Calculated properties

crystal & space group & system & functional & remark & result & expt. \\
\hline
Y$_2$FeC & #71 & +1% biaxial strain in the (001) plane & r²SCAN & - & density of states within about 0.2 eV of the Fermi level 0.477 states/eV per atom; mean Fermi velocity 3.322 10⁵ m/s; spin polarisation near the Fermi level -10.90 %; largest spin moment on one atom 1.883 μB & - \\
ordered Sr$_{0.5}$Ca$_{1.5}$IrAgN & #69 & - & r²SCAN & - & bulk modulus 83 GPa & - \\
Ir$_8$Li$_3$MgGe$_4$ & #139 & - & PBEsol & - & elastic constant C33 304.8 GPa; elastic constant C44 77.83 GPa; Poisson's ratio (Hill average) 0.293; longitudinal speed of sound in a polycrystal 4.639 km/s; transverse speed of sound in a polycrystal 2.512 km/s; elastic Debye temperature 353.2 K & - \\
ordered Cs$_{0.25}$Li$_{0.75}$TaO$_3$ & #204 & - & HSE06 & - & calculated smallest direct gap 3.346 eV & - \\
Ni12MgSi3 & P4/mmm & - & PBEsol & - & bulk modulus 212 GPa & - \\
Ta$_2$Nb$_2$Ru$_5$Co & #2 & - & HSE06 & doubtful: it includes the strain energy of another functional's geometry & energy relative to the Cm order with 80% unlike pairs 0.281 meV/atom & - \\
C11H24Cl6Tl2Te2 & P-1 & - & rVV10 & - & hole mass (harmonic mean over directions) 2.919 m_e & - \\
V$_3$Al$_2$C$_2$N$_3$ & #160 & - & PBEsol & - & volume 8.6 Å³ per atom & - \\
Zr$_5$W$_4$ & #139 & - & r²SCAN & - & density 11.27 g/cm³; mean distance to the nearest neighbour 2.792 Å; lattice constant a 10.31 Å; lattice constant c 3.303 Å; mean distance from the Zr site to its first shell of neighbours 3.147 Å & - \\
C7H9NO6S & P-1 & - & r2SCAN+D3(BJ) & - & lattice constant a 5.101 Å; lattice constant b 7.432 Å; lattice constant c 11.78 Å; density 1.762 g/cm³; mean distance to the nearest neighbour 1.161 Å; shortest distance from S to its first shell of neighbours 1.448 Å & a = 5.206, b = 7.577, c = 11.837 Å (single crystal, 293 K, single-crystal X-ray diffraction, on the paper's own axes) \\
W3ZrS7Te & P3m1 & - & GFN1-xTB (tight binding) & doubtful: it relaxed to a cell whose proportions differ from the given one's by over 8% & elastic constant C33 97.37 GPa; elastic constant C44 12.07 GPa; Poisson's ratio (Hill average) 0.281 & - \\
NpPd$_2$Si$_2$ & #139 & +2.4% biaxial strain in the (110) plane & LDA & not the ground state & density of states within about 0.2 eV of the Fermi level 2.051 states/eV per atom; spin polarisation near the Fermi level 71.24 %; largest spin moment on one atom 3.379 μB & - \\
CoAuCuBi$_3$ & #164 & at 3 GPa & LDA & - & density of states within about 0.4 eV of the Fermi level 0.679 states/eV per atom & - \\
NiTlS & #12 & - & OFR2 & doubtful: the average over energy may be far from the value at the Fermi level itself, and can even change the other way & density of states within about 0.2 eV of the Fermi level 0.408 states/eV per atom & - \\
Ga$_4$SiC$_4$ & #186 & - & r²SCAN & - & electron effective mass 0.29 electron masses & - \\
ordered BaSn$_{0.5}$Ge$_{0.5}$O$_3$ & #123 & +1.2% biaxial strain in the (001) plane & MACE-MPA-0 (machine-learned potential) & - & volume 13.9 Å³ per atom & - \\
IrCo$_3$Ag & #160 & - & LDA & - & density of states within about 0.2 eV of the Fermi level 1.304 states/eV per atom; spin polarisation near the Fermi level -28.36 %; largest spin moment on one atom 1.604 μB & - \\
Hf$_6$TiMnPd$_4$ & #107 & - & r²SCAN & not the ground state; doubtful & density of states within about 0.4 eV of the Fermi level 0.689 states/eV per atom; spin polarisation near the Fermi level 6.78 %; largest spin moment on one atom 3.680 μB & - \\
C11H7N & P21 & - & r2SCAN+D4 & doubtful: the cell isn't fully relaxed & electron effective mass 3.06 electron masses & - \\
PtTi & Pnma & - & HISS & - & calculated band gap 0.00 eV & - \\
Ba2Mg6GaSi2 & Cm & - & BLYP & - & density of states within about 0.4 eV of the Fermi level 0.431 states/eV per atom & - \\
Rb2CaF2I2 & I4/mmm & - & PET-MAD-S 1.6 (machine-learned potential) & - & shear modulus (Hill average) 13.65 GPa; Young's modulus (Hill average) 33.38 GPa; elastic constant C11 47.94 GPa; elastic constant C12 26.11 GPa; elastic constant C13 6.24 GPa; elastic constant C33 25.42 GPa & - \\
La$_2$Ni$_3$MnGa$_4$ & #115 & - & PET-OMat-S (machine-learned potential) & - & shear modulus (Hill average) 22.02 GPa; Young's modulus (Hill average) 60.93 GPa; elastic constant C11 123.8 GPa; elastic constant C12 54.87 GPa; elastic constant C13 79.26 GPa; elastic constant C33 111.9 GPa & - \\
BiAsTe3 & C2/m & - & HSE06+D3(BJ) & - & calculated smallest direct gap 0.225 eV & - \\